Simulation summary

ordered In$_{0.5}$Ga$_{0.5}$P$_{0.5}$As$_{0.5}$ (space group #160)
functional: GGA-PBE
lattice constant a: 4.141 Å
lattice constant c: 20.28 Å
density: 4.805 g/cm³
mean distance to the nearest neighbour: 2.460 Å
shortest distance from P to its first shell of neighbours: 2.382 Å
longest distance from P to its first shell of neighbours: 2.555 Å

TaRuRhCo (space group Pmmm), -1.5% uniaxial strain along [010]
functional: GGA-PBEsol
lattice constant a: 3.765 Å
lattice constant b: 3.714 Å
lattice constant c: 3.825 Å
density: 13.78 g/cm³
mean distance to the nearest neighbour: 2.644 Å
shortest distance from Ta to its first shell of neighbours: 2.644 Å

InAlBN3 (space group P3m1)
functional: GGA-PBE
lattice constant a: 3.108 Å
lattice constant c: 15.46 Å
density: 4.996 g/cm³
mean distance to the nearest neighbour: 1.794 Å

CoPd$_{5}$Si$_{2}$Ge (space group #6)
functional: GGA-PBEsol
lattice constant a: 6.290 Å
lattice constant b: 3.519 Å
lattice constant c: 6.364 Å
density: 9.724 g/cm³
mean distance to the nearest neighbour: 2.390 Å
β of the conventional cell: 119.3 °

WTaS$_{4}$ (space group #187)
functional: rev-vdW-DF2
lattice constant a: 3.245 Å
lattice constant c: 12.27 Å
density: 7.315 g/cm³
mean distance to the nearest neighbour: 2.445 Å

Sr$_{3}$PBi (space group #187)
functional: GGA-PBE
lattice constant a: 5.119 Å
lattice constant c: 9.573 Å
density: 3.844 g/cm³
mean distance to the nearest neighbour: 3.072 Å

Li2SnF6 (space group P-31m), +1% uniaxial strain along [11-20]
functional: GGA-PBE
lattice constant a: 5.050 Å
lattice constant c: 4.619 Å
density: 3.990 g/cm³
mean distance to the nearest neighbour: 2.018 Å
shortest distance from Li to its first shell of neighbours: 2.049 Å
longest distance from Li to its first shell of neighbours: 2.074 Å
measured: unstrained Li2SnF6 (α, Li2ZrF6 type, P-31m): a = 4.95, c = 4.56 Å (low-temperature phase)

beta-cristobalite SiO$_{2}$ (space group #227)
functional: GGA-PBEsol
lattice constant a: 7.435 Å
density: 1.942 g/cm³
mean distance to the nearest neighbour: 1.610 Å
measured: a = 7.12 Å (high cristobalite, high-temperature form), density = 2.21 g/cm³ (high cristobalite (cubic), high-temperature form)

WCoSr$_{2}$S$_{6}$ (space group #225), at 8 GPa
functional: GGA-PBE
lattice constant a: 9.137 Å
density: 5.315 g/cm³
mean distance to the nearest neighbour: 2.444 Å
shortest distance from S to its first shell of neighbours: 2.234 Å
longest distance from S to its first shell of neighbours: 2.334 Å
change in volume: -8.531 %

1T-PtSe$_{2}$ (space group #164), -1.2% uniaxial strain along [1-100]
functional: PBE+D3(BJ)
lattice constant a: 3.743 Å
lattice constant c: 4.838 Å
density: 9.911 g/cm³
mean distance to the nearest neighbour: 2.517 Å
shortest distance from Se to its first shell of neighbours: 2.517 Å
longest distance from Se to its first shell of neighbours: 2.526 Å
measured: unstrained PtSe2 (CdI2 type, P-3m1): a = 3.73, c = 5.07 Å (X-ray diffraction); unstrained PtSe2 (P-3m1): density = 9.53 g/cm³

Sn$_{2}$CaPbO$_{6}$ (space group #123), at 8 GPa
functional: GGA-PBE
lattice constant a: 4.029 Å
lattice constant c: 8.062 Å
density: 7.367 g/cm³
mean distance to the nearest neighbour: 2.173 Å
shortest distance from Sn to its first shell of neighbours: 1.996 Å
longest distance from Sn to its first shell of neighbours: 2.035 Å

RhFe$_{3}$N (space group #221)
functional: LDA
lattice constant a: 3.702 Å
density: 9.313 g/cm³
mean distance to the nearest neighbour: 2.004 Å

orthorhombic Ba$_{2}$SiO$_{4}$, +1.5% biaxial strain in the (010) plane
functional: GGA-PBEsol
lattice constant a: 7.569 Å
lattice constant b: 5.690 Å
lattice constant c: 10.35 Å
density: 5.466 g/cm³
mean distance to the nearest neighbour: 1.935 Å
longest distance from Ba to its first shell of neighbours: 2.896 Å
measured: Ba2SiO4 (Pnma): a = 7.513, b = 5.772, c = 10.225 Å (diffraction, on the paper's own axes); unstrained Ba2SiO4 (Pnma): density = 5.4 g/cm³

Co$_{8}$RhIr (space group #156)
functional: GGA-PBE
lattice constant a: 2.587 Å
lattice constant c: 20.36 Å
density: 10.79 g/cm³
mean distance to the nearest neighbour: 2.500 Å
shortest distance from Ir to its first shell of neighbours: 2.587 Å
longest distance from Ir to its first shell of neighbours: 2.623 Å

Ga$_{8}$Pt$_{3}$Gd$_{3}$ (space group #71)
functional: PBE+U
lattice constant a: 4.262 Å
lattice constant b: 9.998 Å
lattice constant c: 12.37 Å

tetragonal TiPbO$_{3}$, +3% uniaxial strain along [110]
functional: GGA-PBE
lattice constant a: 3.905 Å
lattice constant c: 4.582 Å
density: 7.205 g/cm³
mean distance to the nearest neighbour: 2.001 Å
shortest distance from Ti to its first shell of neighbours: 1.745 Å
longest distance from Ti to its first shell of neighbours: 1.745 Å
measured: unstrained TiPbO3 (perovskite, P4mm): density = 8.014 g/cm³ (from unit-cell volume); unstrained TiPbO3 (P4mm): a = 3.9, c = 4.151 Å (diffraction)